Calculated properties

1. La2PdNiSb2 (P-6m2, No. 187): PET-OMat-S (machine-learned potential) average volume per atom 24.8 Å3/atom
2. CdCr2VO6 (R3, No. 146): MACE-MPA-0 (machine-learned potential) average volume per atom 11.1 Å3/atom
3. AsSe (arsenic monoselenide) (F-43m, No. 216), at a pressure of 4.5 GPa: vdW-DF-C09 electronic DOS in a window of about ±0.2 eV centered on the Fermi energy 0.629 states/eV per atom, Fermi-surface average of vF 7.245 10⁵ m/s, enthalpy relative to the Cmc21 phase 550.2 meV atom⁻¹
4. HfCoC2 (P4/nmm, No. 129): DFT-PBEsol spectral reflectance at 589 nm 50.35 %, n at 589 nm 3.385, n at 193 nm 1.806
5. CdGe2 (R-3m, No. 166): DFT-PBEsol lowest optical phonon frequency at Γ (imaginary shown as negative) 60.80 1/cm
6. Hf4Si2GeZn (P-6m2): optB88-vdW electronic DOS in a window of about ±0.2 eV centered on the Fermi energy 0.563 states/eV per atom
7. ordered Na0.5Li0.5TaS2 (P-3m1, No. 164): PET-OMAD-S (machine-learned potential) elastic tensor component C44 44.44 GPa, Poisson's ratio from the Hill-averaged bulk and shear moduli 0.237, polycrystalline longitudinal elastic wave velocity vl 4.770 km s⁻¹, transverse elastic wave velocity in the polycrystal 2.800 km s⁻¹, θD^el 364.2 K
8. W2TiMoS8 (P3m1, No. 156), under biaxial strain of -0.8% in the (0001) plane: r2SCAN+rVV10 elastic strain energy 2.238 meV atom⁻¹, mean in-plane stress σ∥ (positive = tensile) -2.301 GPa
9. Yb2Eu2Bi2O (I4/mmm, No. 139), under biaxial strain of +4.5% in the (001) plane: DFT-HSE06 (remark: 4f moments left out) largest local magnetic moment (spin contribution) 6.728 μB
10. VPO5 (vanadyl phosphate) (P4/nmm, No. 129), input structure in space group P4/n: BEEF-vdW average volume per atom 12.7 Å3/atom; vs experiment: VPO5 (Pnma): volume 11.87 Å³/atom (diffraction)
11. ReWS3Se (P3m1): DFT-PBEsol (remark: doubtful: it includes the strain energy of another functional's geometry) formation energy -0.56 eV/atom
12. FeCoIn (P6_3/mmc, No. 194): DFT (LDA) calculated band gap 0.00 eV
13. MgTa2O6 (magnesium tantalate) (P4_2/mnm, No. 136), uniaxial strain ∥ [110]: +1.5%: DFT-HSE06 calculated band gap 4.42 eV; vs experiment: unstrained MgTa2O6 (P42/mnm): band gap 4.28 eV (absorption edge in optical transmission)
14. Ga3Al2P4Sb (Imm2), +1.5% biaxial strain in the (001) plane: DFT-HSE06 calculated band gap 1.53 eV
15. BiAsS4 (I-4): DFT-PBEsol calculated density 4.724 g/cm3, nearest-neighbor distance averaged over all atoms 2.300 Å, unit cell dimension a 6.393 Å, unit cell dimension c 7.089 Å, average nearest-neighbor distance at the 4-coordinate Bi site 2.813 Å
16. monoclinic zirconia, +1.5% shear deformation between [010] and [100]: DFT-HSE06 calculated band gap 5.30 eV; vs experiment: unstrained ZrO2 (P21/c): band gap 5.5 eV
17. GeFBr (C2/m): DD-PBE0 calculated band gap 4.21 eV
18. Mn4CoAl5 (P4/mmm, No. 123): SOGGA11 magnetic moment per atom 0.90 μ_B/atom
19. NiAuCuIn (F-43m, No. 216): DFT-PBEsol average volume per atom 14.5 Å3/atom
20. CoPt2Cu2 (P-3m1, No. 164), uniaxial strain ∥ [0001]: +2.4%: PBEsol+DMFT largest lasting magnetic moment of any d shell in the paramagnetic regime 1.798 μB, largest instantaneous d-shell magnetic moment 1.949 μB
21. CsRbNaAs (P6_3mc, No. 186): TASK (remark: doubtful) mh* (harmonic average over directions) 1.634 m_e
22. TiMo2TaSe8 (P-6m2), on the lattice of TiMo2TaS8: DFT-HSE06 electronic DOS in a window of about ±0.4 eV centered on the Fermi energy 0.200 states/eV per atom
23. CrGaF6 (R-3, No. 148): DFT-PBEsol isotropic shear modulus μ (Hill approximation) 43.71 GPa, Young's modulus (Voigt–Reuss–Hill average) 95.72 GPa, elastic tensor component C11 83.74 GPa, elastic tensor component C12 -16.30 GPa, elastic tensor component C13 36.32 GPa, elastic tensor component C33 125.9 GPa
24. Lu2Rh5B4 (Fmmm): DFT-HSE06 average volume per atom 13.1 Å3/atom